MgCl<sub>2</sub>O<sub>4</sub> (space group #15) | HSE06 | calculated bandgap energy 4.04 eV
TlSb<sub>5</sub>S<sub>8</sub> (space group #7) | r²SCAN+rVV10 | volume 25.7 Å³ per atom [observed: volume 25.42 Å³/atom (diffraction)]
CoK<sub>2</sub>H<sub>5</sub> (space group #71) | r2SCAN | enthalpy of formation -0.12 eV atom⁻¹
SrRb<sub>2</sub>Cl<sub>4</sub> (space group #139) | r²SCAN+rVV10 | magnetization M 0.00 Bohr magnetons per atom
Tl<sub>6</sub>SbI<sub>3</sub> (space group #225) | PBE | calculated density 4.92 g/cc | E<sub>hull</sub> (compound itself excluded from the hull) 331 meV atom⁻¹ | cohesion energy 1.95 eV atom⁻¹
Ag<sub>3</sub>IrC<sub>6</sub>N<sub>6</sub> (space group #162) | r2SCAN | electronic dielectric constant 3.23 | min ω<sub>opt</sub>(Γ) 36 cm^-1 | wavenumber of the highest vibrational mode at the Brillouin zone center with TO–LO splitting 2281 cm^-1
Cu<sub>2</sub>Sb (space group #139) | phonons alone in PBEsol, at 300 K | electron mean free path at 300 K 9.0 nm
SnWO3F2 (space group P1) | r2SCAN | magnetization M 0.00 Bohr magnetons per atom
NaCdP (space group Pnma) | HSE06+D3 | enthalpy of formation -0.44 eV atom⁻¹
TlF (space group #215) | HSE06 | calculated bandgap energy 3.22 eV
ordered KSn<sub>0.5</sub>Ge<sub>0.5</sub>H<sub>3</sub> (space group #160) | r²SCAN+rVV10 | calculated smallest direct band-gap energy E<sub>g</sub>,dir 2.12 eV
TlSbSe<sub>2</sub> (space group #166) | HSE06 | calculated bandgap energy 0.08 eV [observed: TlSbSe2 (monoclinic, P21): band gap 0.82 eV (single crystal)]
Sn<sub>2</sub>Mg<sub>2</sub>Ba (space group #129) | r2SCAN | enthalpy of formation -0.57 eV atom⁻¹
NbOCl3 (space group Ama2) | r2SCAN | enthalpy of formation -1.89 eV atom⁻¹ [observed: NbOCl3 (P42/mnm): formation enthalpy -887 kJ/mol (298 K)]
Mo2CCl2 (space group P-3m1) | r²SCAN+D4 | maximum magnetic moment on an individual atom 0.78 Bohr magnetons | volume magnetization μ<sub>0M</sub> 0.00 T | E(lowest non-FM order) − E(FM) -57 meV per magnetic atom
TaSeS (space group #186) | r2SCAN | calculated density 7.37 g/cc | E<sub>hull</sub> (compound itself excluded from the hull) 2 meV atom⁻¹ | cohesion energy 5.55 eV atom⁻¹ | total DOS at the Fermi energy 0.49 per eV per atom